formula	space group	theory	result	experiment
MgZn3S2Te2	R3m	PET-OMAD-S+D3(BJ) (machine-learned potential)	lowest zone-center optical phonon frequency (negative if imaginary) 23.76 cm^-1; average lattice thermal conductivity at 300 K 3.064 W/(m K); basal-plane (⊥ c) lattice thermal conductivity at T = 300 K 3.829 W/(m K); κph ∥ c at 300 K 1.534 W/(m K); isotropic average of the lattice thermal conductivity tensor at 300 K in the absence of isotopic disorder 3.131 W/(m K)	-
LiRbS	P42/mmc	HSE06	volume per atom 30 Å³ per atom	LiRbS (P4/nmm): volume 23.67 Å³/atom (diffraction)